Calculated properties

formula	space group	case	functional	remark	computed band gap [eV]	experiment
ordered K₀.₈Na₀.₂At	R3̄m	(112̄0) surface, film 10.0 angstroms in thickness	mBEEF	-	3.40	-
Ga₂PdY₂	C2/m	(010) surface, film 8.6 angstroms in thickness	HSE	-	0.00	-
In₃Yb	-	(111) thin film, ca. 8 Å thick, outermost indium exchanged for lead	r²SCAN	-	0.00	-
beta-RbCO₂	-	(010) surface, film 22.6 angstroms in thickness	GGA-PBEsol	-	0.00	-
Li2ThBr6	P-31m	sheet, 1 layer	HSE06+D3(BJ)	doubtful: the k-points may have missed a band edge, or a crossing of bands	5.60	-
Sc2InAlN4	P4/mmm	(110) surface, 4.4 Å film	HSE12	-	1.80	-
MoN₂	P6̄m2	(112̄0) surface, film 11.5 angstroms in thickness	LDA	-	0.00	-
Sr₅N₂SeS	Cm	-	GGA-PBEsol	-	0.71	-
ZrAsS	Immm	(100) surface, 8.9 Å film	HSE	-	0.00	-
tetragonal NbGdO₄	-	(101) surface, film 4.7 angstroms in thickness	GGA-PBEsol	-	2.86	NbGdO4 (C2/c): optical gap 4.93 eV (from a fit that allows for excitons, at an unstated temperature, by diffuse reflectance, on a powder)
Ni₂LaGeN	Cmcm	(100) surface, film 5.5 angstroms in thickness	SG4	-	0.00	-
RuOs₃Ta₄	C2	-	GGA-PBEsol	-	0.00	-
Fe₄YAs₂	P4₂/mnm	(100) surface, film 7.1 angstroms in thickness	r²SCAN	-	0.00	-
Pb₇S₅Se₂	P1̄	(100) surface, film 8.2 angstroms in thickness	HISS	-	1.88	-
RhMo₄V₅	P4/mmm	(110) surface, film 6.4 angstroms in thickness	r²SCAN	-	0.00	-
NiPt₃La₃	Imm2	(100) surface, film 4.0 angstroms in thickness	r²SCAN	-	0.00	-
Zn₃NiZr₄	P4/mmm	(110) surface, film 4.6 angstroms in thickness	HISS	-	0.00	-
AlIn2GaPAs3	Cm	-	r2SCAN0	-	1.96	-
Cu₂AgLiBa₂As₄	P4̄m2	-	HSE03	-	0.00	-
HfNbS2Te2	P2/m	sheet, 1 layer	rVV10	-	0.00	-
InZnNiPd	F4̄3m	(110) surface, film 8.7 angstroms in thickness	r²SCAN	-	0.00	-
PbSnAl₂Ti₁₂	P3m1	-	HSE	-	0.00	-
SrZn2Ge2	P4/nmm	(100) surface, 4.3 Å film	HSE	-	0.00	bulk SrZn2Ge2 (I4/mmm): band gap 0 eV (metallic, no gap)
RuMnNbTi	-	(110) thin film, ca. 9 Å thick, outermost manganese exchanged for nickel	HSE	-	0.00	-
ordered PbSe₀.₅Te₀.₅	Pmn2₁	-	HSE	-	0.97	PbSe0.5Te0.5 (alloy, Fm-3m): band gap 0.3 eV (300 K, optical gap)
IrNi3B2	C2/m	-	HISS	-	0.00	-
Te2O3F2	P-1	-	r2SCAN+rVV10	-	3.81	-
SrMg2O3	Immm	(100) surface, 6.7 Å film	HSE	-	3.53	-
Ba2Sr4Bi3O2	I4/mmm	(100) surface, 7.6 Å film	GGA-PBEsol	-	0.00	-
CdTe	Pbca	(010) surface, film 13.8 angstroms in thickness	HISS+SOC	-	2.19	CdTe (F-43m): band gap 1.4 eV (p-type electrode)
MgZrPtPd	F-43m	-	r²SCAN	-	0.00	-
Ag2Zn2Sn	P4/mbm	(101) surface, 10.7 Å film	HSE	-	0.00	-